{"compound": "PtSiTi", "space_group": "F-43m", "system": "+0.5% uniaxial strain along [001]", "method": "GGA-PBE", "cell volume per atom [Å³ per atom]": 17.1}
{"compound": "CHfSiW", "space_group": "R3m", "system": "-3% biaxial strain in the (0001) plane", "method": "GGA-PBEsol", "cell volume per atom [Å³ per atom]": 13.7}
{"compound": "HgF", "space_group": "I4/mmm", "method": "r²SCAN+D4", "cell volume per atom [Å³ per atom]": 18.1, "experimental value": "volume = 18.25 Å³/atom (diffraction)"}
{"compound": "CdInGe", "space_group": "F-43m", "method": "GGA-PBEsol", "cell volume per atom [Å³ per atom]": 24.2}
{"compound": "W3Mo2", "space_group": "Fmmm", "system": "+1% biaxial strain in the (001) plane", "method": "PET-OMat-S (machine-learned potential)", "cell volume per atom [Å³ per atom]": 16.2}
{"compound": "HfMo2TaZr2", "space_group": "Imm2", "system": "+1.5% biaxial strain in the (001) plane", "method": "SevenNet-l3i5 (machine-learned potential)", "cell volume per atom [Å³ per atom]": 19.8}
{"compound": "β-gallium oxide", "space_group": "C2/m", "system": "+1.5% uniaxial strain along [100]", "method": "PET-OMat-S (machine-learned potential)", "cell volume per atom [Å³ per atom]": 11.1, "experimental value": "unstrained Ga2O3 (C2/m): volume = 10.44 Å³/atom (273 K, diffraction)"}
{"compound": "vacancy-ordered double perovskite cesium tin(IV) iodide", "method": "GGA-PBE", "cell volume per atom [Å³ per atom]": 48.4, "experimental value": "volume = 43.67 Å³/atom (293 K, diffraction)"}
{"compound": "hexagonal yttrium orthoaluminate", "space_group": "P6_3/mmc", "method": "vdW-DF-C09", "cell volume per atom [Å³ per atom]": 11.8, "experimental value": "volume = 12.34 Å³/atom (diffraction)"}
{"compound": "Se (selenium)", "space_group": "P3_121", "method": "r²SCAN", "remark": "doubtful: it relaxed to a cell whose proportions differ from the given one's by over 8%", "cell volume per atom [Å³ per atom]": 28.6, "experimental value": "volume = 27.10 Å³/atom (diffraction)"}
{"compound": "CdIr4", "space_group": "R-3m", "system": "+0.75% biaxial strain in the (0001) plane", "method": "GGA-PBEsol", "cell volume per atom [Å³ per atom]": 15.0}
{"compound": "Bi2S3Sb2Se3", "space_group": "R3m", "system": "+0.5% uniaxial strain along [1-100]", "method": "PBE+D3(BJ)", "cell volume per atom [Å³ per atom]": 25.9}
{"compound": "zincblende indium nitride", "system": "-2.4% biaxial strain in the (001) plane", "method": "PBE+D3(BJ)", "cell volume per atom [Å³ per atom]": 15.5, "experimental value": "unstrained InN (P63mc): volume = 15.39 Å³/atom (diffraction)"}
{"compound": "Al7RhTi4", "space_group": "Pmmm", "method": "GGA-PBE", "cell volume per atom [Å³ per atom]": 15.7}
{"compound": "K2NaFeF6", "space_group": "Fm-3m", "method": "GGA-PBEsol", "cell volume per atom [Å³ per atom]": 14.3}
{"compound": "O6RuSr2Zr", "space_group": "C2/m", "system": "+0.75% uniaxial strain along [100]", "method": "MACE-MPA-0 (machine-learned potential)", "cell volume per atom [Å³ per atom]": 13.5}